Computed values

In the lab, MgGeO3 (C2/c) shows a volume of 10.88 Å³/atom (293 K, diffraction). At the MACE-MPA-0 (machine-learned potential) level, post-perovskite MgGeO3 (space group Cmcm) shows a V/N of 9.4 Å³ per atom.
According to HISS, Fe3Ta2La(110) surface (space group P4/mmm, no. 123) (4.3 Å thick layer) has a magnetic moment per atom of 0.63 Bohr magnetons per atom.
According to GGA-PBEsol, a Si-on-Ga substitution (Si_{Ga}) in GaPt2Sc2 (space group Immm, no. 71) (1/6 substitution) has a ΔE_sub of -0.11 eV.
According to GGA-PBEsol, GaCoMo (space group I4mm, no. 107) has a bulk elastic modulus of 221 GPa.
According to HSE, NbGa5Se9 (space group P1) (far pair) has a lattice constant a of 8.893 angstrom, a unit-cell parameter b of 8.872 angstrom, a unit-cell parameter c of 11.06 angstrom and a shortest Nb–Nb distance of 6.712 angstrom.
According to r²SCAN, a F-on-O substitution (F_{O}) (site 1 of 2) in RhRb4O5 (space group I4, no. 79) (1/15 substitution) has a lattice constant a of 8.291 angstrom, a unit-cell parameter c of 5.686 angstrom, an average nearest-neighbor distance at the doped site of 2.203 angstrom and a ΔV_atom/V_atom of -1.216 %.
According to GGA-PBEsol, a Li-on-Hg substitution (Li_{Hg}) (site 2 of 2) in Hg3SnSe4 (space group I-42m, no. 121) (1/12 substitution) has a ΔE_sub of -1.76 eV.
According to HSE06+D3(BJ), Ta2Se (space group P4/nmm, no. 129) has a density of states within about 0.2 eV of the Fermi energy of 0.515 states/eV per atom.
At the GGA-PBEsol level, Ba substituting for Rb in CsRbOsO4 (space group I-4) (1 in 4) shows a ΔE_sub of -1.55 eV.
At the r²SCAN+D4 level, the neutral As vacancy (V_{As}) (site 1 of 4) in ordered GaP0.5As0.5 (space group P1, no. 1) (relative to the pure elements, supercell of 32 atoms) shows an E_f of 3.89 eV.
At the GW (G₀W₀@r²SCAN) level, lithium arsenide(0001) surface (space group P63/mmc, no. 194) (11.7 Å thick layer) shows a calculated Eg of 2.32 eV.
According to GGA-PBEsol, InY4Se3 (space group I4/mmm, no. 139) has a bulk elastic modulus of 74 GPa.